Calculations on Th₃P₂N₂ in R3̄m, no. 166 with hybrid DFT (HSE06) yield a calculated band gap of 1.43 eV.
With r2SCAN+rVV10, we obtain for Pb2TiO4 in P42/mbc an E_f of -2.19 eV atom⁻¹.
Calculations on Al₂MgSiO₆ in R3̄, no. 148 with DFT (r2SCAN) yield a calculated band gap of 6.44 eV.
Calculations on Sr3O2(SO4) in I41/amd with DFT (r2SCAN) yield a crystal density of 3.21 g/cc, an E_compound − E_competing phases of 263 meV atom⁻¹ and an atomisation energy per atom of 4.92 eV atom⁻¹.
With DFT (r2SCAN), we obtain for In₂Ti₂N in R3̄m, no. 166 a modulus of elasticity in shear of 57 GPa and an E of 145 GPa.
With r2SCAN+U, we obtain for cuprous ferrite in I4̄2d, no. 122 an E_f of -1.18 eV atom⁻¹. In experiments on CuFeO2 (R-3m), the formation enthalpy is -127.3 kcal/mol (single crystal, 298 K).
With DFT (r2SCAN), we obtain for a (110) slab of LiLuN₃O₉Cl in P1, no. 1 (remark: may be polar) a surface energy per unit area of 0.22 J m⁻².
Calculations on GaPtTi in P6₃/mmc, no. 194 with DFT (r2SCAN) yield a magnetic moment per atom of 0.00 Bohr magnetons per atom.
Calculations on Mo₂WN₆ in P1̄, no. 2 with DFT (r2SCAN) yield a crystal density of 5.77 g/cc, an E_compound − E_competing phases of 87 meV atom⁻¹, an atomisation energy per atom of 5.69 eV atom⁻¹ and a D(E_F) of 0.09 per eV per atom.
With r2SCAN+U with spin-orbit coupling, we obtain for Fe2O(O2)2 in I422 a spin canting angle of 0.34 deg and a net canted moment per magnetic ion of 0.028 μB.
Calculations on Hf₂NiTe₂ in P3̄m1, no. 164 with r2SCAN+rVV10 yield an E_f of -0.47 eV atom⁻¹.
With DFT (r2SCAN), we obtain for a (113) slab of InCr₂Ti₄Ge in P4̄m2, no. 115 a surface energy per unit area of 1.84 J m⁻².
With hybrid DFT (HSE06), we obtain for MoRb₄S₅ in P2₁, no. 4 a calculated band gap of 1.03 eV.
With DFT (r2SCAN), we obtain for anti-K2NiF4-type Ca₄Sb₂O a magnetic moment per atom of 0.00 Bohr magnetons per atom.
With DFT-PBEsol, we obtain for NiCo₂ in Pnma, no. 62 a maximum magnetic moment on an individual atom of 1.68 μB, a magnetization of 1.46 T, a spin polarization ratio at the Fermi energy (absolute value) of 62 % and a lowest energy among non-FM spin configurations, referenced to FM of 110 meV per magnetic atom.
Calculations on a (111) slab of Al₃Mn in Pm3̄m, no. 221 with DFT (r2SCAN) yield a WF of 4.22 eV.
With DFT (r2SCAN), we obtain for VZrSi in P4/nmm, no. 129 a mean atomic volume of 16.3 Å³/atom. In experiments on VZrSi (P4/nmm), the volume is 16.41 Å³/atom (diffraction).
Calculations on Y3MgSn2 in P-62m with DFT (r2SCAN) yield a crystal density of 5.30 g/cc, an E_compound − E_competing phases of 94 meV atom⁻¹, an atomisation energy per atom of 4.09 eV atom⁻¹ and a D(E_F) of 0.36 per eV per atom.
With r2SCAN+rVV10, we obtain for Ga₄BaC₅ in P1̄, no. 2 a crystal density of 4.85 g/cc, an E_compound − E_competing phases of 70 meV atom⁻¹, an atomisation energy per atom of 5.48 eV atom⁻¹ and a D(E_F) of 0.18 per eV per atom.
Calculations on manganese(II) fluoride in R3̄m, no. 166 with r2SCAN+U (remark: the magnetic order is undecided) yield a maximum magnetic moment on an individual atom of 4.26 μB, a magnetization of 0.45 T and a lowest energy among non-FM spin configurations, referenced to FM of -9 meV per magnetic atom. Experiment gives MnF2 (rutile, P42/mnm) an ordered moment of 5 μB (for Mn).
Calculations on the (110) surface of YPtIn in Pnma with DFT (r2SCAN) yield a surface energy per unit area of 1.19 J m⁻².
Calculations on CoGe₂S₄ in C2, no. 5 with DFT (r2SCAN) yield a maximum magnetic moment on an individual atom of 2.25 μB, a magnetization of 0.00 T and a lowest energy among non-FM spin configurations, referenced to FM of -24 meV per magnetic atom.
Calculations on AlZn₃As₃ in Cm, no. 8 with r2SCAN+rVV10 yield a calculated smallest direct gap of 0.96 eV.
With r2SCAN+rVV10, we obtain for InCu₅Se₄ in P1, no. 1 a magnetic moment per atom of 0.00 Bohr magnetons per atom.
With DFT (r2SCAN), we obtain for BaRb₂I₄ in I4̄2d, no. 122 an E_f of -1.88 eV atom⁻¹.
Calculations on RuCrO₄ in P2/c, no. 13 with r2SCAN+U yield a crystal density of 5.96 g/cc and an E_compound − E_competing phases of 5 meV atom⁻¹.
Calculations on Ge2Si2Te3 in R-3m with optB86b-vdW yield an E_f of 0.05 eV atom⁻¹.
Calculations on a (311) slab of Cr₁₂Ti₁₂C₅ in F4̄3m, no. 216 with DFT (r2SCAN) yield a surface energy per unit area of 2.20 J m⁻².
With DFT (r2SCAN), we obtain for Al₂CuPN₄ in Pnma, no. 62 a crystal density of 4.17 g/cc, an E_compound − E_competing phases of 34 meV atom⁻¹ and an atomisation energy per atom of 5.17 eV atom⁻¹.
Calculations on WZr₂Se₇ in P3̄m1, no. 164 with r2SCAN+rVV10 yield an E_f of -0.81 eV atom⁻¹.
Calculations on Th₂N₂Te in I4/mmm, no. 139 with r2SCAN+rVV10 yield a magnetic moment per atom of 0.00 Bohr magnetons per atom.
With a learned potential, on a structure that the potential relaxed and DFT didn't, we obtain for GaVTi₂ in I4/mcm, no. 140 a volume of the MLFF-optimized structure without DFT optimization of 15.82 Å³/atom, a ΔE_f with both energy and relaxation from an ML potential instead of DFT of -0.201 eV atom⁻¹ and a MLIP energy above competing phases (MLIP-relaxed structure, no DFT relaxation) of 112 meV atom⁻¹.